Computed values

## rocksalt calcium selenide (Fm-3m)
DFT-r2SCAN results
remark: without LO-TO splitting
ω_max(Γ): 182 cm-1
observed: highest zone-centre phonon 168 cm⁻¹ (single crystal, infrared reflection)

## GaAlP2 (R3m), on the lattice of GaAlAs2
PET-MAD-S 1.6 (machine-learned potential) results
remark: without LO-TO splitting
ω_max(Γ): 377 cm-1

## rock-salt AgCl (Fm-3m), +1.5% shear strain between [001] and [110]
DFT-PBEsol results
remark: without LO-TO splitting
ω_max(Γ): 120 cm-1
observed: unstrained AgCl (Fm-3m): highest zone-centre phonon 119 cm⁻¹ (25 K, far-infrared reflection)

## GaAl2N3 (Immm)
DFT-PBEsol results
remark: without LO-TO splitting
ω_max(Γ): 645 cm-1

## CrMoO6 (P4212)
SevenNet-0 (machine-learned potential) results
remark: without LO-TO splitting
ω_max(Γ): 1046 cm-1

## PbSi4C5 (R3m), -3.6% biaxial strain in the (0001) plane
GFN1-xTB (tight binding) results
remark: without LO-TO splitting
ω_max(Γ): 913 cm-1

## Ge3Si5 (Amm2), -2.4% uniaxial strain along [010]
Tersoff (force field) results
remark: without LO-TO splitting
ω_max(Γ): 514 cm-1

## InSbSe2Te (R3m)
SevenNet-0+D3(BJ) (machine-learned potential) results
remark: without LO-TO splitting
ω_max(Γ): 182 cm-1

## GeBi2Te4, atomically thin sheet
DFT-PBE results
remark: without LO-TO splitting
ω_max(Γ): 148 cm-1

## rocksalt indium nitride (Fm-3m), +0.75% uniaxial strain along [001]
DFT (LDA) results
remark: without LO-TO splitting
ω_max(Γ): 288 cm-1
observed: InN (F-43m): highest zone-centre phonon 457 cm⁻¹ (film, Raman scattering)

## In4AuSb5 (Cm)
PET-OMat-S (machine-learned potential) results
remark: without LO-TO splitting
ω_max(Γ): 159 cm-1

## SnSc2Te4, atomically thin sheet
DFT (LDA) results
remark: without LO-TO splitting
ω_max(Γ): 245 cm-1

## hexagonal diamond silicon (P63/mmc)
spline MEAM (force field) results
remark: without LO-TO splitting
ω_max(Γ): 505 cm-1
observed: highest zone-centre phonon 516 cm⁻¹ (4-layer polytype, powder, Raman at room temperature)

## CaZn3O4 (C2/m)
SevenNet-l3i5 (machine-learned potential) results
remark: without LO-TO splitting
ω_max(Γ): 491 cm-1

## Au5Ga (R32)
MACE-MPA-0 (machine-learned potential) results
remark: without LO-TO splitting
ω_max(Γ): 133 cm-1

## C15 CaPd2, at 8 GPa
MACE-MPA-0 (machine-learned potential) results
remark: without LO-TO splitting
ω_max(Γ): 264 cm-1

## Cs3Sb (Fm-3m), at 2 GPa
DFT-r2SCAN results
remark: without LO-TO splitting
ω_max(Γ): 89 cm-1

## cubic calcium zirconate, at 3 GPa
DFT-PBEsol results
remark: without LO-TO splitting
ω_max(Γ): 635 cm-1

## Ga3NPAs (Imm2)
PET-OMAD-S (machine-learned potential) results
remark: without LO-TO splitting
ω_max(Γ): 453 cm-1

## Co2RuPtCu4 (P4mm)
SevenNet-0 (machine-learned potential) results
remark: without LO-TO splitting
ω_max(Γ): 251 cm-1

## ZrTiN2 (P4/mmm), at 3 GPa
DFT-r2SCAN results
remark: without LO-TO splitting
ω_max(Γ): 576 cm-1

## SnZn6SeTe6 (Cm)
PET-OMAD-S (machine-learned potential) results
remark: without LO-TO splitting
ω_max(Γ): 216 cm-1

## TlO4I (F-43m)
SevenNet-l3i5 (machine-learned potential) results
remark: without LO-TO splitting
ω_max(Γ): 800 cm-1

## B2 YMg (Pm-3m)
DFT-PBEsol results
remark: without LO-TO splitting
ω_max(Γ): 229 cm-1

## In3BN4 (P3m1)
PET-OMat-S (machine-learned potential) results
remark: without LO-TO splitting
ω_max(Γ): 1143 cm-1

## β-silicon nitride
DFT-PBEsol results
remark: without LO-TO splitting
ω_max(Γ): 1040 cm-1
observed: highest zone-centre phonon 1047 cm⁻¹ (Raman)

## Bi2S3 (R-3m), +1.5% biaxial strain in the (0001) plane
r²SCAN+D3(BJ) results
remark: without LO-TO splitting
ω_max(Γ): 261 cm-1

## AgCuCl2 (P3m1)
GFN1-xTB (tight binding) results
remark: without LO-TO splitting
ω_max(Γ): 261 cm-1

## In2PSb (R3m)
PET-OMAD-S (machine-learned potential) results
remark: without LO-TO splitting
ω_max(Γ): 292 cm-1

## Ta2Nb4AsP5 (Imm2)
PET-OMAD-S (machine-learned potential) results
remark: without LO-TO splitting
ω_max(Γ): 385 cm-1

## CuAu-ordered GaAlAs2 (P-4m2), +2% uniaxial strain along [001], other dimensions held
GFN1-xTB (tight binding) results
remark: without LO-TO splitting
ω_max(Γ): 320 cm-1

## wurtzite GaN (P63mc), +1% biaxial strain in the (0001) plane
DFT-r2SCAN results
remark: without LO-TO splitting
ω_max(Γ): 689 cm-1
observed: unstrained GaN (P63mc): highest zone-centre phonon 692 cm⁻¹ (300 K, inelastic x-ray scattering)